NbWSe2Te2 (space group P3m1) by PBE+D3(BJ) → unit-cell edge length a 3.455 angstrom, unit-cell parameter c 13.11 angstrom
C14 Laves phase TiFe2, Mn substituting for Ti (MnTi), doped with 8.33% manganese by PBEsol → unit-cell edge length a 4.656 angstrom, unit-cell parameter c 7.636 angstrom, average distance from the dopant site to its 16 nearest neighbors 2.742 angstrom, relative change in volume per atom -0.200 %
Sc2AgGeN4 (space group P-6m2) by PBEsol → unit-cell edge length a 3.592 angstrom, unit-cell parameter c 9.138 angstrom
Zn3Si2GeN6 (space group P31m), In substituting for Si (InSi), 1 out of 6 by r2SCAN → unit-cell edge length a 5.401 angstrom, unit-cell parameter c 5.277 angstrom, average distance from the dopant site to its 4 nearest neighbors 2.143 angstrom, relative change in volume per atom 2.695 %
GeSi2N4 (space group Pm) by PBEsol → unit-cell edge length a 7.739 angstrom, b 2.967 angstrom, unit-cell parameter c 7.768 angstrom, β (conventional cell) 119.7 deg
ordered Mg0.5Zn0.5O (space group Pmma), Al substituting for Zn (AlZn), (100) biaxial strain ε = +2% ({0001} in hexagonal indices), 12.5% Al substitution by PBE+D3(BJ) → unit-cell edge length a 4.238 angstrom, b 3.559 angstrom, unit-cell parameter c 6.126 angstrom, average distance from the dopant site to its 5 nearest neighbors 1.901 angstrom, relative change in volume per atom -0.102 %
W2Co2BP (space group Pmn2_1) by PBEsol → unit-cell edge length a 3.394 angstrom, b 5.826 angstrom, unit-cell parameter c 6.655 angstrom, volumetric mass density 13.31 g cm⁻³, average nearest-neighbor distance 2.227 angstrom, average distance from P to its 9 nearest neighbors 2.382 angstrom
TaSSe, Cl substituting for S (ClS) in a sheet, 1 out of 12 by PBEsol → unit-cell edge length a 3.401 angstrom, b 5.881 angstrom, geometric thickness (center to center of the outermost atoms) 3.406 angstrom, average distance from the dopant site to its 3 nearest neighbors 2.669 angstrom, relative variation of the area per atom 0.803 %
scandium aluminum oxide (ScAlO3) (space group R3m), Ti substituting for Sc (TiSc), 1 out of 7 by PBEsol → unit-cell edge length a 3.198 angstrom, unit-cell parameter c 17.47 angstrom, average distance from the dopant site to its 6 nearest neighbors 2.061 angstrom, relative change in volume per atom -0.713 %
ZnF2 (space group Fm-3m) by r2SCAN → unit-cell edge length a 4.986 angstrom, volumetric mass density 5.541 g cm⁻³, average nearest-neighbor distance 2.159 angstrom, average distance from Zn to its 8 nearest neighbors 2.159 angstrom; vs measured: ZnF2 (rutile, P42/mnm): density 4.95 g/cm³ (296 K, X-ray density)
Ti2GaAs3 (space group P-6m2) by r2SCAN → unit-cell edge length a 3.621 angstrom, unit-cell parameter c 10.27 angstrom
Cr2AlB2 MAB phase, Cd substituting for Al (CdAl), 1 in every 5, with +1% equibiaxial strain parallel to (100) in the ordered crystal's frame by PBEsol → unit-cell edge length a 2.916 angstrom, b 11.09 angstrom, unit-cell parameter c 2.930 angstrom, average distance from the dopant site to its 2 nearest neighbors 2.344 angstrom, relative change in volume per atom 0.859 %
orthorhombic MgSiN2 (space group Pna2_1) by PBE → unit-cell edge length a 5.309 angstrom, b 6.495 angstrom, unit-cell parameter c 5.027 angstrom, volumetric mass density 3.081 g cm⁻³, average nearest-neighbor distance 1.836 angstrom, minimum atomic pair distance r_min 1.745 angstrom; vs measured: a = 5.271, b = 6.469, c = 4.984 Å (10 K, time-of-flight neutron powder diffraction, on the paper's own axes), density 3140 kg/m³ (ceramic, 300 K)
Y2GeSiO7 (space group Cm) by PBEsol → unit-cell edge length a 6.918 angstrom, b 9.044 angstrom, unit-cell parameter c 4.845 angstrom
LiAlO2 (space group P41212), Mg substituting for Li, 1 in 8 by PBEsol → unit-cell edge length a 5.228 angstrom, unit-cell parameter c 6.316 angstrom, average distance from the dopant site to its 4 nearest neighbors 2.009 angstrom, relative change in volume per atom 2.955 %
Pt2SSe2Te (space group P3m1) by PBE+D3(BJ) → unit-cell edge length a 3.804 angstrom, unit-cell parameter c 9.556 angstrom
silver gold oxide (AgAuO) (space group Cmme), Ni substituting for Au (NiAu), 1 out of 8 by PBEsol → unit-cell edge length a 6.263 angstrom, b 7.564 angstrom, unit-cell parameter c 4.258 angstrom, average distance from the dopant site to its 2 nearest neighbors 1.775 angstrom, relative change in volume per atom -1.792 %
indium gallium aluminum nitride (InGa2Al3N6) (space group Cm) by PBE → unit-cell edge length a 11.92 angstrom, b 3.222 angstrom, unit-cell parameter c 7.662 angstrom
cobalt palladium nickel germanide (CoPd2NiGe4) (space group Pm) by LDA → unit-cell edge length a 5.503 angstrom, b 3.397 angstrom, unit-cell parameter c 5.998 angstrom, β (conventional cell) 90.15 deg
ordered GaP0.25As0.75 (space group R3m) by PBEsol → unit-cell edge length a 3.963 angstrom, unit-cell parameter c 38.82 angstrom
Ti2AlN (space group P63/mmc), Pb substituting for Al, 1 in 8 by PBE → unit-cell edge length a 3.010 angstrom, unit-cell parameter c 13.72 angstrom, average distance from the dopant site to its 12 nearest neighbors 2.954 angstrom, relative change in volume per atom 1.609 %
HfZrGe2O8 (space group I-4) by PBE → unit-cell edge length a 4.906 angstrom, unit-cell parameter c 10.67 angstrom, volumetric mass density 7.022 g cm⁻³, average nearest-neighbor distance 1.854 angstrom, average distance from Ge to its 4 nearest neighbors 1.796 angstrom
HgZn3S2Se2 (space group Amm2) by PBEsol → unit-cell edge length a 3.978 angstrom, b 7.935 angstrom, unit-cell parameter c 11.29 angstrom, volumetric mass density 5.766 g cm⁻³, average nearest-neighbor distance 2.390 angstrom, average distance from Zn to its 4 nearest neighbors 2.403 angstrom
wurtzite CuCl (space group P6_3mc) by PBE → unit-cell edge length a 3.818 angstrom, unit-cell parameter c 6.325 angstrom, volumetric mass density 4.117 g cm⁻³, average nearest-neighbor distance 2.332 angstrom, average distance from Cl to its 4 nearest neighbors 2.350 angstrom; vs measured: a = 3.91, c = 6.42 Å (wurtzite, high-temperature phase); CuCl (nantokite, F-43m): density 4.14 g/cm³ (measured specific gravity)